Zn2SeTe (No. 8), (010) surface plane, thickness t = 6.2 Å | HSE06 | surface energy σ 0.32 J/m²
Heusler TiCo2Sn | PBEsol | V/N 13.5 Å³ per atom; vs expt.: volume 13.96 Å³/atom (diffraction)
Rb2PdH6 (No. 225), neutral H vacancy (V_{H}), 36-atom supercell, referenced to the pure elements | MS-B86bl (remark: doubtful: it includes the strain energy of another functional's geometry) | formation energy 0.91 eV
FeCo6Ni5 (No. 71), (001) surface plane, thickness t = 15.5 Å | MEAM (force field) | surface energy σ 2.00 J/m²
TaNi5 (C2/m), (100) surface, 7.6 Å film | r²SCAN | work function 4.69 eV
Ba2SrZn (No. 123), neutral antisite Sr on the Ba sublattice (Sr_{Ba}), 32-atom supercell | r²SCAN | mean outward relaxation of the nearest neighbours around the defect -0.032 Å | maximum displacement of a host atom from its unrelaxed position 0.053 Å
Cs2Mn3Te4 (No. 72), neutral Cs vacancy (V_{Cs}), 36-atom supercell, referenced to the pure elements | r2SCAN+rVV10 (remark: not the ground state; doubtful: it includes the strain energy of another functional's geometry) | formation energy 3.06 eV
Y4ZrSi3 (No. 162), Nb-for-Zr substitution (Nb_{Zr}), 1 in every 4 substituted | SevenNet-0 (machine-learned potential) | energy of substitution 0.76 eV
KCl2 (C2/m), (010) surface, 6.5 Å film | r²SCAN | surface energy σ 0.32 J/m²
Mg2Hg2STe3 (No. 6) | r²SCAN | V/N 31.9 Å³ per atom
RuNi2Al3 (No. 164) | r²SCAN | electronic density of states near the Fermi level (within about 0.4 eV) 0.490 states/eV per atom
Y3TaPd12 (P4/mmm), neutral Pd vacancy (site 2 of 5), 32-atom cell, from the pure elements | MACE-MPA-0 (machine-learned potential) | formation energy 2.21 eV
Ir3Rh3Pt (No. 148) | HSE06 (remark: doubtful: it includes the strain energy of another functional's geometry) | formation energy 0.00 eV per atom
Si8C7Ge (No. 38), B-for-C substitution (B_{C}) (site 1 of 4), 1 in every 14 substituted | optB88-vdW (remark: doubtful: it includes the strain energy of another functional's geometry) | energy of substitution 0.99 eV
Pt4Pd3 (No. 71), (010) surface plane, thickness t = 9.8 Å | v2-sregTM | work function 5.48 eV
Hf2Sn2S5Se3 (Pm), neutral Sn-on-S antisite (site 2 of 5), 24-atom cell, from the pure elements | optB86b-vdW (remark: doubtful: it includes the strain energy of another functional's geometry) | formation energy 3.44 eV
Hf2Ta3 (No. 12) | PBEsol | V/N 19.0 Å³ per atom
V4InC2As (No. 187), (11-20) surface plane, thickness t = 6.0 Å | HISS (remark: doubtful: it includes the strain energy of another functional's geometry) | surface energy σ 2.36 J/m²
CoCu2Al (No. 12), (010) surface plane, thickness t = 5.4 Å | HSE06 | electronic density of states near the Fermi level (within about 0.2 eV) 0.246 states/eV per atom | highest spin magnetic moment among all atomic sites 1.963 μ_B
LiSrP (No. 194), (11-20) surface plane, thickness t = 4.3 Å | HSE06 | ionization potential (IP) 2.88 eV
KScTi2O6 (No. 15), Sn-for-Sc substitution (Sn_{Sc}), 1 in every 4 substituted | PBEsol | theoretical maximum bandgap in the neighbourhood of the Fermi energy 2.131 eV | theoretical energy of the lowest unoccupied state relative to the highest occupied state 0.334 eV
Y6C2PS3 (No. 12) | HSE12 | theoretical E_gap 0.00 eV
Sc6Te2Se (No. 12), (010) surface plane, thickness t = 3.8 Å | HSE06 (remark: doubtful) | theoretical E_g (direct) 0.251 eV
CaNi2O5 (No. 59), (100) surface plane, thickness t = 7.2 Å | PBEsol | total magnetic moment per atom 0.25 Bohr magnetons per atom
MgVO3 (No. 63), (110) surface plane, thickness t = 18.6 Å | r²SCAN | total magnetic moment per atom 0.20 Bohr magnetons per atom
V2IrC, (11-20) film, about 7 Å thick (on the ordered crystal's own axes), with Co for the outermost Ir | r²SCAN (remark: doubtful: the cells may be in different spin or electronic states, so their differences needn't come from the stated change) | electronic density of states near the Fermi level (within about 0.2 eV) 0.721 states/eV per atom
Zr4GaAl (P4/mcc) | HSE06 | electronic density of states near the Fermi level (within about 0.4 eV) 0.850 states/eV per atom
MgMnSn (No. 129) | PBEsol+DMFT | maximum long-time d-shell magnetic moment in the paramagnetic phase 3.458 μ_B | largest instantaneous d-shell moment m_inst 3.608 μ_B
W2Se3Te (No. 10) | sX-LDA | theoretical E_g (direct) 1.266 eV
Ca2Cu2Sn (C2/c), (100) surface, 14.1 Å film | r²SCAN | work function 2.52 eV
RuZn4 (I4/m), Al substituting for Zn, 1 in 20 | BEEF-vdW | electronic density of states near the Fermi level (within about 0.4 eV) 0.387 states/eV per atom
TiAl7 (No. 10) | r²SCAN | cell length a 4.926 Å | cell length b 2.858 Å | c 9.205 Å